DFT results

In2GaAlSb4 [Pm] was studied in HSE06, where its theoretical band gap equals 0.4 eV.

Within optB86b-vdW+U, KLaSe$_2$ [#166] is found to have a theoretical band gap of 2.2 eV.

F$_8$LaSrY [#5] was studied in vdW-DF-cx, where its theoretical band gap equals 6.6 eV.

Within HSE06, RbTaF$_6$ (rubidium hexafluorotantalate) [#225] is found to have a theoretical band gap of 8.8 eV.

Within HSE06, BiI$_3$Zn$_3$ [#6] (cell parameters taken from Zn$_3$SbI$_3$) is found to have a theoretical band gap of 1.1 eV.

Within TASK, SrTe (strontium telluride) [#194] is found to have a theoretical band gap of 3.3 eV. In experiments on SrTe (Fm-3m), the smallest direct gap is 3.6 eV (optical spectroscopy).

Within LDA, Na$_3$PSe$_4$ (sodium tetraselenophosphate) [#31] (cell parameters taken from Ag$_3$PSe$_4$) is found to have a theoretical band gap of 1.3 eV.

BaP$_3$ [#12] ((100) biaxial strain, ε = +1%) was studied in LDA, where its theoretical band gap equals 0.5 eV.

AlB$_2$N$_2$P [#119] was studied in HSE06, where its theoretical band gap equals 2.1 eV.

Within mBEEF, MoZr$_4$ [#87] is found to have a theoretical band gap of 0.0 eV.

ordered Sc$_{0.5}$Al$_{0.5}$N [#166] was studied in HSE06, where its theoretical band gap equals 1.9 eV.

AlGa$_2$N$_3$ [#44] ((001) biaxial strain, ε = +1%) was studied in r²SCAN+D4, where its theoretical band gap equals 2.9 eV. Measurements on AlGa2N3 (alloy, P63mc) find a band gap of 4.09 eV (film, photoluminescence peak).

ordered Ba$_{0.5}$Ca$_{0.5}$ [#166] was studied in SOGGA11, where its theoretical band gap equals 0.0 eV.

AuO$_2$Sc$_2$ [#139] was studied in r²SCAN, where its theoretical band gap equals 0.0 eV.

Within HSE06, BrClO$_2$Pb$_2$Zn [#8] is found to have a theoretical band gap of 3.3 eV.

Within DD-PBE0+SOC, AlLiRb$_{2}$F$_{6}$ [P-3m1] (-3% biaxial strain in the (11-20) plane) is found to have a theoretical band gap of 13.3 eV.